Crystal  Symmetry  Case  experiment  Method  Remark  Result
Mg2RuIn  P63/mmc  (0001) facet, 16.7 Å film  -  DFT (PBEsol)  -  D(E) averaged from about 0.2 eV below to about 0.2 eV above EF 0.587 states/eV per atom
La8P4Se3  C2/m  -  -  DFT (PBEsol)  -  D(E) averaged from about 0.4 eV below to about 0.4 eV above EF 0.592 states/eV per atom; Hill-averaged shear modulus GH 37.57 GPa; VRH Young's modulus 95.48 GPa; Hill-averaged Poisson ratio 0.271; polycrystalline longitudinal sound velocity 4.565 km s⁻¹; speed of sound (shear waves, polycrystal) 2.560 km s⁻¹
Y2MnS4  I41/amd  -  -  PBEsol+SOC  -  maximum atom-resolved spin moment 4.286 μ_B; maximum on-site orbital magnetic moment (absolute value) 0.003 μ_B
KTlCu2Cl4  I222  (010) facet, 11.0 Å film  -  DFT (r2SCAN)  -  ⟨dNN⟩ 2.380 angstrom; z_max − z_min of the slab's atomic positions 10.39 angstrom; min. internuclear distance 2.111 angstrom
TiMnCoGe  F-43m  neutral Mn-on-Ge antisite (Mn_{Ge}), 32-atom cell  -  optPBE-vdW  doubtful  net magnetic moment of the simulation cell (spin only) 3.006 μ_B; maximum atom-resolved spin moment 2.426 μ_B
Ge5Si2C9  P1  Sn at the Ge position (Sn_{Ge}) (site 2 of 5), 1 in 15  -  DFT (PBEsol)  -  D(E) averaged from about 0.4 eV below to about 0.4 eV above EF 0.173 states/eV per atom
Y3Te2S2  C2/m  (001) facet, 14.4 Å film  -  PET-OMat-S (machine-learned potential)  -  surface energy γ 0.3 J/m^2
WVS3Se  P3m1  -  -  PBEsol+DMFT  -  long-time d-shell moment in the paramagnet (maximum over sites) 0.502 μ_B; maximum short-time (τ = 0) d-shell moment 1.837 μ_B
CsCaInBr6  P312  -  -  mBEEF  -  effective mass of electrons 0.85 m_0
Ta2Nb4C3  Cm  W at the Nb position (W_{Nb}) (site 4 of 4), 1 in 12  -  DFT (PBEsol)  -  substitution energy 0.5 eV
PtAgCu2  P4/mmm  -  -  HISS  -  computed energy gap 0.0 eV
InAlBP3  P3m1  (11-20) facet, 5.6 Å film  -  DFT (r2SCAN)  -  surface energy γ 0.5 J/m^2
FeIrB  -  (100)-cut slab, about 8 Å thick (on the ordered crystal's own axes), with Mn for the outermost Fe  -  hybrid DFT (HSE06)  -  D(E) averaged from about 0.2 eV below to about 0.2 eV above EF 0.286 states/eV per atom; near-EF spin polarization 1.72 %; maximum atom-resolved spin moment 4.145 μ_B
ScPd2Ga  P63/mmc  -  ScPd2Ga (Fm-3m): volume = 15.97 Å³/atom (diffraction)  r2SCAN+D3(BJ)  -  volume 17 Å3/atom
BaFeO6I  P312  (11-20) surface, 7.9 Å film  -  TASK  not the ground state  maximum atom-resolved spin moment 3.303 μ_B
PbF3  Fm-3m  (001) surface, 18.0 Å film  -  DFT (LDA)  doubtful: it includes the strain energy of another functional's geometry  surface energy γ 0.2 J/m^2
rhombohedral aluminum carbide  -  Cu at the Al position (Cu_{Al}) (site 2 of 2), 1 in 16  -  DFT (LDA)  doubtful: it includes the strain energy of another functional's geometry  substitution energy 3.1 eV
delafossite copper aluminum oxide  R-3m  As at the Al position (As_{Al}), 1 in 7  -  hybrid DFT (HSE06)  -  computed widest gap in the density of states around EF 3.494 eV; computed electronic gap between occupied and empty levels 3.494 eV
W4Mn  I4/m  (100) facet, 10.3 Å film  -  r2SCAN+rVV10  -  D(E) averaged from about 0.2 eV below to about 0.2 eV above EF 0.640 states/eV per atom; near-EF spin polarization -0.46 %; maximum atom-resolved spin moment 3.651 μ_B
Sb2As2Te3  Pm  -  -  optB88-vdW  -  D(E) averaged from about 0.4 eV below to about 0.4 eV above EF 0.175 states/eV per atom
Pd2AgCu3  -  (101) film, about 8 Å thick ({310} on the underlying cubic axes)  -  DFT (LDA)  -  D(E) averaged from about 0.2 eV below to about 0.2 eV above EF 0.371 states/eV per atom
Hf2AsP  R-3m  -  -  MACE-MPA-0 (machine-learned potential)  -  Hill-averaged shear modulus GH 67.26 GPa; VRH Young's modulus 170.9 GPa; C11 216.7 GPa; C12 62.77 GPa; C13 94.36 GPa; C33 180.4 GPa
Rb2NaAsF6  Fm-3m  -  -  hybrid DFT (HSE06)  -  computed widest gap in the density of states around EF 5.986 eV; computed electronic gap between occupied and empty levels 5.986 eV
Sc3Ir2CoSn3  P-62m  neutral Sn-on-Ir antisite (Sn_{Ir}), 27-atom cell  -  DFT (LDA)  doubtful  D(E) averaged from about 0.4 eV below to about 0.4 eV above EF 0.360 states/eV per atom